DFT results

TiAl2 (Cmmm) | PET-OMat-S (machine-learned potential) | average volume per atom: 15.9 A^3/atom [measured: volume = 16.09 Å³/atom (diffraction)]
TlScTe2 (R3m) | HSE06 | calculated smallest valence-to-conduction band gap at the same k-point: 1.470 eV
Al1 H5 K2 (P4/mmm) | SevenNet-0 (machine-learned potential) (remark: without LO-TO splitting) | highest-frequency Γ mode without LO–TO splitting: 1490 cm^-1
Cl1 F3 Pt2 Te2 (P1) | rVV10 | average volume per atom: 20.7 A^3/atom
Ag3 P11 (Cm) | PBEsol | E_form: -0.05 eV atom⁻¹
LiAlO2 (I-42d), on the lattice of LiGaO2 | DD-RSH-CAM | calculated smallest valence-to-conduction band gap at the same k-point: 9.336 eV
GaAlB2As4 (Pm) | PET-OMat-S (machine-learned potential) | Hill shear modulus: 55.45 GPa | polycrystalline Young's modulus (Hill): 136.1 GPa | Γ-point frequency of the computational cell's topmost phonon branch: 625.3 cm^-1 | Hill-averaged Poisson ratio: 0.227 | calculated Vickers hardness (empirical relation): 8.373 GPa | polycrystalline longitudinal elastic wave velocity v_l: 5.820 km s⁻¹
Y6Ru4AgAu (I4/mmm) | HSE06 | E_form: -0.55 eV atom⁻¹
Ag1 Al1 S2 (Pna2₁), at 4 GPa | r²SCAN+D4 (remark: without LO-TO splitting) | highest-frequency Γ mode without LO–TO splitting: 495 cm^-1
Mn2RuAl3 (P4/mmm) | HSE06 | average volume per atom: 14.5 A^3/atom
S5 Se1 Zn6 (C2/m) | r2SCAN | average volume per atom: 16.6 A^3/atom
TiAlN2 (P4/mmm) | PBEsol | average volume per atom: 8.9 A^3/atom
C1 Cr2 Sn1 (P6₃/mmc) | PBEsol | lowest optical phonon frequency at Γ (imaginary shown as negative): 74.47 cm^-1
Hf2 Pt1 W3 (R3̄m) | LDA | density of states N(E) averaged over approximately E_F ± 0.2 eV: 0.867 states/eV per atom
LiSn2I5 (C2), +2% uniaxial strain along [100], other dimensions held | HSE06 | calculated smallest valence-to-conduction band gap at the same k-point: 1.975 eV
Al2 Au1 Ti3 (P4/mmm) | optPBE-vdW | density of states N(E) averaged over approximately E_F ± 0.2 eV: 0.966 states/eV per atom | Hill shear modulus: 58.82 GPa | polycrystalline Young's modulus (Hill): 151.6 GPa | C11: 169.2 GPa | C12: 89.15 GPa | C13: 96.51 GPa
As4 O2 S2 Se1 Te1 (Cm) | r²SCAN+D3(BJ) | effective mass of electrons: 0.35 mₑ
Pd5 Ru1 (P6̄2m), -1.5% [112̄0] uniaxial strain | r2SCAN (remark: doubtful: the average over energy may be far from the value at the Fermi level itself, and can even change the other way) | density of states N(E) averaged over approximately E_F ± 0.2 eV: 1.822 states/eV per atom
ScCo2Sn (Fm-3m), at 10 GPa | LDA | net magnetic moment μ: 0.24 μ_B/atom [measured: ScCo2Sn (Fm-3m) at ambient pressure: saturation moment per atom = 0.255 μB (at 4.2 or 5 K)]
C1 N1 Sb2 Ti4 (P3̄m1) | PET-OMAD-S (machine-learned potential) | C44: 93.38 GPa | Hill-averaged Poisson ratio: 0.287 | polycrystalline longitudinal elastic wave velocity v_l: 6.103 km s⁻¹ | polycrystalline transverse sound velocity: 3.333 km s⁻¹ | elastic-constant Debye temperature T_D: 455.8 K
ordered K₀.₅Rb₁.₅PtH₂ (P4̄m2), -1.6% [100] uniaxial strain | r2SCAN | average volume per atom: 25.9 A^3/atom
Li2 O1 (P4₂/mnm), (001) in-plane biaxial strain of +2% | LDA (VWN) | calculated smallest valence-to-conduction band gap at the same k-point: 3.242 eV
AgGa2SbSe2 (I-4m2) | PBEsol | lowest optical phonon frequency at Γ (imaginary shown as negative): 34.32 cm^-1 | lattice thermal conductivity (κ_xx + κ_yy + κ_zz)/3 at 300 K: 2.264 W/(m K) | basal-plane (⊥ c) lattice thermal conductivity at T = 300 K: 2.774 W/(m K) | Tr(κ_L)/3 at 300 K with zero isotopic mass variance: 2.281 W/(m K)
Cu1 Ni2 Ta1 (P4/mmm) | r2SCAN | crystal density: 11.91 g/cm³ | ⟨d_NN⟩: 2.525 Å | a-axis lattice constant: 3.054 Å | c lattice constant: 5.410 Å | ⟨d_NN⟩ (Ta site, 10-fold coordination): 2.619 Å